| formula | space group | case | theory | remark | result | observed |
|---|---|---|---|---|---|---|
| tetragonal CsAcF$_{4}$ | P4/mmm | - | rSCAN | - | mean electron mass 0.53 m_e | - |
| trigonal zinc oxide (ZnO) | P3m1 | -2.4% biaxial strain in the (0001) plane | r2SCAN meta-GGA | without LO-TO splitting | top optical phonon 587 cm-1 | ZnO (P63mc): highest zone-centre phonon 552 cm⁻¹ (the silent B1 mode, at 10 K, by inelastic neutron scattering, on a single crystal) |
| hexagonal Ti$_{4}$AlSiC$_{2}$ | P-6m2 | - | vdW-DF3-opt1 | - | density of states within about 0.2 eV of the Fermi level 0.400 states/eV per atom | - |
| hexagonal YInS$_{2}$ | P6$_{3}$/mmc | - | DFT-LDA | doubtful: it includes the strain energy of another functional's geometry | energy of formation -1.50 eV/atom | - |
| Al1 Cl6 In2 Li1 | Fm-3m | - | GGA-PBEsol | - | energy of formation -1.32 eV/atom | - |
| TaV3Ga2C2 | P3m1 | - | r2SCAN meta-GGA | - | energy of formation -0.59 eV/atom | - |
| trigonal In$_{3}$AlAs$_{2}$Sb$_{2}$ | P3m1 | at 2 GPa | HISS+SOC | - | calculated smallest direct gap 0.281 eV | - |
| GdPdZn2Al | Imm2 | - | BEEF-vdW | - | energy of formation -0.51 eV/atom | - |
| monoclinic Bi$_{2}$Te$_{2}$O$_{7}$ | C2/m | +2% uniaxial strain along [100] | GGA-PBEsol | without LO-TO splitting | top optical phonon 674 cm-1 | - |
| Nb2Ru2CN | Imm2 | - | GGA-PBEsol | - | density of states within about 0.2 eV of the Fermi level 0.772 states/eV per atom; Drude plasma energy (mean over directions) 3.212 eV; resistivity times mean free path, ρλ (mean over directions) 11.73 10⁻¹⁶ Ω m² | - |
| PdNiGe | P4/nmm | +1% uniaxial strain along [001] | rev-vdW-DF2 | - | density of states within about 0.2 eV of the Fermi level 0.190 states/eV per atom; energy relative to the unstrained cell 0.789 meV/atom; uniaxial stress, positive in tension 1.798 GPa | - |
| tetragonal Pd$_{5}$GaSe | P4/mmm | - | PET-MAD-S 1.6 (machine-learned potential) | - | lowest optical phonon at the zone centre (negative if imaginary) 80.19 cm⁻¹ | - |
| monoclinic Mg$_{2}$ScNbO$_{6}$ | C2/m | - | r2SCAN meta-GGA | - | volume 11.2 Å³/atom | - |
| HfPtS2 | R-3m | - | GGA-PBEsol | - | energy of formation -0.87 eV/atom | - |
| rhombohedral Cd$_{2}$Ni$_{3}$Si | R-3m | - | r²SCAN+rVV10 | - | volume 13.4 Å³/atom | - |
| cubic Ba$_{3}$PCl$_{3}$ | Pm-3m | - | PBEsol+D3(BJ)+SOC | - | calculated band gap 0.80 eV | - |
| ScAlO3 | P21/m | - | AM05 | - | mean electron mass 2.70 m_e | - |
| tetragonal MgAg$_{2}$GeSe$_{4}$ | I-4 | +1.6% uniaxial strain along [100] | HSE06 hybrid DFT | - | lattice constant c 11.34 Å; density 4.990 g/cm³; mean distance to the nearest neighbour 2.476 Å; shortest distance from Se to its first shell of neighbours 2.374 Å; longest distance from Se to its first shell of neighbours 2.712 Å; mean transverse strain -0.647 % | - |
| cubic Ba$_{2}$AgSb | Fm-3m | - | sX-LDA | - | calculated smallest direct gap 0.718 eV | - |
| tetragonal indium monoxide (InO) | I4/mmm | - | HSE06 hybrid DFT | - | calculated band gap 1.63 eV | - |
| Mg3Hf3Cu3Zn2In | Imm2 | - | GGA-PBEsol | - | volume 16.8 Å³/atom | - |
| rhombohedral Ga$_{2}$Al$_{3}$PSb$_{4}$ | R3m | - | optB86b-vdW | doubtful: the gap is so narrow that the bands may be crossed or inverted | calculated smallest direct gap 0.033 eV | - |
| TiMoNiAl | F-43m | - | HSE06 hybrid DFT | - | volume 13.9 Å³/atom | - |
| V2BC | Amm2 | - | PBEsol+DMFT | - | largest lasting moment of a d shell in the paramagnet 0.103 μB; largest instantaneous moment of a d shell 1.768 μB; mass enhancement of the quasiparticles 1.191 | - |